Y2AlBN4 (space group Cm), at 7.5 GPa
functional: DFT-PBE
cell volume per atom: 12 A^3/atom

MoAg (space group Cmmm), ε_[001] = +1%, uniaxial
functional: PET-OMAD-S (machine-learned potential)
lowest ω$_{opt}$(Γ) (< 0 if imaginary): 49.00 1/cm

ordered Ge$_{0.25}$Si$_{0.75}$ (space group P3m1), biaxially strained by -1% in the (10$\bar{1}$0) plane
functional: Tersoff (force field)
strain energy: 2.486 meV per atom
average in-plane stress (σ$_{xx}$ + σ$_{yy}$)/2 (tensile > 0): -1.945 GPa

MgScAlO$_4$ (space group Aem2), at a pressure of 6 GPa
functional: DFT-PBE
ρ$_{calc}$: 3.472 g/cm3
mean nearest-neighbour (NN) spacing: 1.869 Å
average distance from the Al site to its 4 nearest neighbors: 1.796 Å

BaCu2SnSe4 (space group Ama2), -2% biaxial strain in the (001) plane
functional: DFT-PBE
cell volume per atom: 27 A^3/atom
experimental value: unstrained BaCu2SnSe4 (Ama2): volume 26.37 Å³/atom (298 K, diffraction)

Pb$_2$FeTaO$_6$ (space group Pmm2), biaxially strained by +2% in the (010) plane
functional: DFT-PBE
remark: not the ground state
density of states within about 0.2 eV of the Fermi energy: 0.175 states/eV per atom
spin polarization around the Fermi energy: -47.23 %
largest on-site spin moment: 3.725 Bohr magnetons
strain energy: 4.854 meV per atom
average in-plane stress (σ$_{xx}$ + σ$_{yy}$)/2 (tensile > 0): 3.132 GPa
experimental value: unstrained Pb2FeTaO6 (alloy, R3m): ordered moment 3.08 μB (for Fe, 10 K, neutron powder diffraction)

α-NiS, biaxially strained by +2.4% in the (11$\bar{2}$0) plane
functional: DFT-PBE
density of states within about 0.2 eV of the Fermi energy: 0.610 states/eV per atom

Al$_7$P$_6$As (space group R3m)
functional: DFT (LDA)
average electron effective mass: 0.32 mₑ

BaEuAl$_8$ (space group Cmmm)
functional: DFT-PBE
magnetic moment per atom: 0.7 μB per atom

BaNi$_2$As$_2$ (space group I4/mmm), at the lattice parameters of BaMo$_2$As$_2$
functional: DFT-PBE
mean nearest-neighbour (NN) spacing: 2.633 Å
average distance from the Ni site to its 8 nearest neighbors: 2.586 Å

Pb$_2$VO$_4$ (space group P4$_2$/mbc)
functional: PBE+U
formation energy from the elements: -1.9 eV atom⁻¹

PtP$_2$ (space group C2/c)
functional: DFT-PBE
formation energy from the elements: -0.6 eV atom⁻¹

LaAgO$_2$ (space group P$\bar{6}$m2)
functional: LDA (VWN)
total density of states (TDOS) at E$_F$: 0.082 states/eV per atom

VZn$_3$ (space group Pm$\bar{3}$m)
functional: PBE+D2
density of states within about 0.2 eV of the Fermi energy: 0.472 states/eV per atom
mean carrier speed at the Fermi energy: 3.737 10⁵ m/s

Cs2AuPBr6 (space group P4/mmm)
functional: PBEsol+D3(BJ)
computed band gap E$_g$: 0.0 eV

NbSiC$_2$ (space group P3m1), ordered P3m1 structure with 25% unlike-atom pairs
functional: PET-OMAD-S (machine-learned potential)
ΔE vs. P63mc order: -73.89 meV per atom

NaBiTi$_2$O$_6$ (space group R3)
functional: DFT (r2SCAN)
lowest ω$_{opt}$(Γ) (< 0 if imaginary): 93.00 1/cm
orientationally averaged electronic relative permittivity ε$_r$,∞: 5.918
orientationally averaged refractive index in the long-wavelength limit: 2.433
birefringence (n$_e$ − n$_o$): -0.217
experimental value: Na0.5Bi0.5TiO3 (alloy, R3c): refractive index 2.346 (film, at 2066 nm, ellipsometry)

C3Si5 (space group P3m1)
functional: GFN1-xTB (tight binding)
cell volume per atom: 14 A^3/atom

antiperovskite Fe3GaN (space group Pm-3m)
functional: DFT (r2SCAN)
cell volume per atom: 11 A^3/atom

Hf2ZrMoN4 (space group P3m1)
functional: r2SCAN+rVV10
remark: doubtful: it includes the strain energy of another functional's geometry
formation energy from the elements: -1.3 eV atom⁻¹

SrHBr (space group P4/nmm), at the lattice parameters of SrHI
functional: GW (G₀W₀@PBE)
computed band gap E$_g$: 5.8 eV

rock-salt ZrN (space group Fm-3m)
functional: DFT-PBE
elastic stiffness coefficient c$_{44}$: 121.4 GPa
experimental value: C44 138 GPa (295 K, neutron scattering)

AuInO2 (space group P4mm), on the lattice of AuGaO2
functional: DFT-PBE
computed band gap E$_g$: 0.0 eV

TiMoS$_4$ (space group Pm)
functional: optB88-vdW
density of states within about 0.2 eV of the Fermi energy: 0.620 states/eV per atom

Si-III, (001) in-plane biaxial strain of +3%, no out-of-plane cell relaxation
functional: DFT (LDA)
strain energy: 20.67 meV per atom
average in-plane stress (σ$_{xx}$ + σ$_{yy}$)/2 (tensile > 0): 6.087 GPa

ordered Mg$_{0.5}$Zn$_{0.5}$O (space group P3m1), ordered P3m1 structure with 17% unlike-atom pairs
functional: DFT-PBEsol
cell volume per atom: 12 A^3/atom

CrMoN2 (space group P-6m2), on the lattice of TiMoN2
functional: DFT-PBEsol
density of states within about 0.2 eV of the Fermi energy: 0.704 states/eV per atom
mean carrier speed at the Fermi energy: 2.394 10⁵ m/s
spin polarization around the Fermi energy: 49.25 %
largest on-site spin moment: 1.057 Bohr magnetons

cubic perovskite CsPbBr$_3$, under uniaxial strain of +1.6% in the [111] direction, other dimensions fixed
functional: DFT-PBE
hole effective mass m$_h$* harmonically averaged over directions: 0.190 mₑ
strain energy: 0.799 meV per atom
σ (uniaxial, tension positive): 0.374 GPa
experimental value: unstrained CsPbBr3 (Pnma): hole mass 0.26 m_e (angle-resolved photoelectron spectroscopy)

Li$_3$As (space group P6$_3$/mmc)
functional: DFT-PBEsol
cell volume per atom: 16 A^3/atom
experimental value: volume 16.27 Å³/atom (diffraction)

double perovskite Cs$_2$AgInF$_6$, ε_[001] = +1.5%, uniaxial
functional: DFT-PBEsol
remark: doubtful
hole effective mass m$_h$* harmonically averaged over directions: 1.821 mₑ

V$_2$AlO$_4$ (space group I4$_1$/amd), biaxially strained by -1% in the (001) plane
functional: DFT-PBE
lattice constant a: 5.789 Å
c: 8.397 Å
ρ$_{calc}$: 4.553 g/cm3
mean nearest-neighbour (NN) spacing: 1.860 Å
d$_{min}$(O–first shell): 1.782 Å
d$_{max}$ from O to its first coordination shell: 1.782 Å

Pt$_3$Ni$_4$ (space group C2/m), magnetic ordering: ferromagnetic
functional: DFT-PBE
density of states within about 0.4 eV of the Fermi energy: 1.470 states/eV per atom
spin polarization around the Fermi energy: -53.01 %
largest on-site spin moment: 0.761 Bohr magnetons